Calculated properties

Crystal & Space group & System & Functional & Result & expt. \\
\hline
beta-Pt$_2$Si & - & - & r2SCAN+rVV10 & atomic volume 14.5 Å³/atom & Pt2Si (I4/mmm): volume 15.49 Å³/atom (diffraction) \\
CoNi$_5$O$_6$ & P-3m1 & - & SCAN & magnetic moment per atom 0.08 μB/atom & - \\
BiGaPSb & Pmm2 & - & LDA & atomic volume 26.0 Å³/atom & - \\
Sr$_3$CdFe$_2$O$_6$ & C2/m & +1.6% (100) biaxial strain & PET-OMat-S (machine-learned potential) & atomic volume 15.2 Å³/atom & - \\